Simulation summary

formula	space group	system	functional	remark	result	lab value
NiMo2Si2	C2/m	-	r2SCAN	-	energy of formation -0.36 eV/atom	-
TiMn2B4	Immm	-	r2SCAN	-	energy of formation -0.71 eV/atom	-
Zn₄RbAs₃	P4/mmm	-	r2SCAN	-	theoretical smallest direct gap 0.280 eV	band gap = 0.58 eV (polycrystal, Arrhenius fit of intrinsic resistivity above 595 K)
AlB₅N₃As₃	Amm2	-	r²SCAN+rVV10	-	energy of formation 0.02 eV/atom	-
Pd₂NiTi₃Ge₂Si	Amm2	-	PBEsol	-	density of states within about 0.2 eV of the Fermi level 0.589 states/eV per atom	-
InHg₂AgSe₄	Ama2	-	GAM	-	energy of formation -0.21 eV/atom	-
aluminum(II) oxide	Imm2	-1% biaxial strain in the (010) plane	vdW-DF2	-	mean electron mass 0.83 m_e	-
AsOF	P2₁	started as P1	SevenNet-0+D3(BJ) (machine-learned potential)	-	energy of formation -1.62 eV/atom	-
CoIr₃Ru₂	Amm2	-	SevenNet-0 (machine-learned potential)	-	shear modulus (Hill average) 59.47 GPa; Young's modulus (Hill average) 167.4 GPa; Poisson's ratio (Hill average) 0.408; longitudinal speed of sound in a polycrystal 4.778 km/s; transverse speed of sound in a polycrystal 1.886 km/s; elastic Debye temperature 264.8 K	-
SnMg₂SiN₄	I-42m	at 1.5 GPa	HSE06	-	change in volume -0.869 %	-
AlIn₃ScN₅	Imm2	-	HSE06	-	bulk modulus 156 GPa	-
NbNi3Ge2	P63/mmc	-	AM05	-	energy of formation -0.42 eV/atom	-
ScMn2Ga4	I4/mmm	-	HSE06	doubtful	energy of formation -0.30 eV/atom	-
Ni₄CoRu₂	Imm2	-	MACE-MPA-0 (machine-learned potential)	-	lowest optical phonon at the zone centre (negative if imaginary) 84.70 cm⁻¹	-
NiRu₄Nb₃	I4/mmm	-	PET-OMat-S (machine-learned potential)	-	bulk modulus 222 GPa	-
PdFe₃Ir₃	Cmcm	at 9 GPa	SCAN	-	net moment 0.00 μB/atom	-